Task: estimate the DFT-r2SCAN result for AlAs₂Ga₄P₃ (R3m, rhombohedral) (-3% biaxial strain in the (10-10) plane).
Answer: mean atomic volume 20.4 Å^3/atom

Experiment gives HgSe (F-43m) a volume of 27.98 Å³/atom (diffraction).
Task: estimate the PET-MAD-S 1.6+D3(BJ) (machine-learned potential) result for zinc-blende mercury selenide (F4̄3m, cubic).
Answer: mean atomic volume 29.3 Å^3/atom

Task: estimate the SOGGA result for RuPt (P4/nmm).
Answer: mean atomic volume 14.0 Å^3/atom

Task: estimate the r2SCAN+rVV10 result for Al₃InP₃Sb (Pmm2, orthorhombic) (-3% biaxial strain in the (001) plane).
Answer: mean atomic volume 22.9 Å^3/atom

Task: estimate the HSE12 result for La₂N₂Ni (I4/mmm, tetragonal).
Answer: mean atomic volume 16.9 Å^3/atom

Task: estimate the DFT-PBEsol result for Au₂CuFrSe₂ (C2/m, monoclinic) (+2% uniaxial strain along [010]).
Answer: mean atomic volume 30.8 Å^3/atom

Q: What does MACE-MPA-0 (machine-learned potential) give for Cd₄S₆SeZn₃ (R3m, rhombohedral) (at 3 GPa)?
A: The mean atomic volume is 22.9 Å^3/atom.

Q: What does optB86b-vdW give for ordered In₀.₅Sc₀.₅N (I4̄2d, tetragonal)?
A: The mean atomic volume is 15.1 Å^3/atom.

Q: What does HSE12 give for AsCu₄ (I4/m, tetragonal)?
A: The mean atomic volume is 12.9 Å^3/atom.

Q: What does SG4 give for CdPb₄STe₄ (R3̄m, rhombohedral) (at 8 GPa)?
A: The mean atomic volume is 26.7 Å^3/atom.

Task: estimate the PET-MAD-S 1.6+D3(BJ) (machine-learned potential) result for Bi₂Cl₂STe (P3m1, trigonal).
Answer: mean atomic volume 30.3 Å^3/atom

In experiments on ZnAl2S4 (Fd-3m), the volume is 17.88 Å³/atom (diffraction).
Task: estimate the MS2 result for zinc thioaluminate (ZnAl₂S₄) (P4̄2m, tetragonal).
Answer: mean atomic volume 20.4 Å^3/atom

Q: What does DFT-HSE06 give for ordered Ba₅In₀.₅Ga₀.₅ (I4/mmm, tetragonal)?
A: The mean atomic volume is 57.1 Å^3/atom.

Q: What does HSE12s give for Ge₂MoNb (P3m1, trigonal)?
A: The mean atomic volume is 16.2 Å^3/atom.

Q: What does DFT-PBEsol give for ordered Na₀.₅Li₁.₅O (P4̄m2, tetragonal)?
A: The mean atomic volume is 9.7 Å^3/atom.

Q: What does DFT-r2SCAN give for CaO₄Zn₃ (R3m, rhombohedral)?
A: The mean atomic volume is 13.1 Å^3/atom.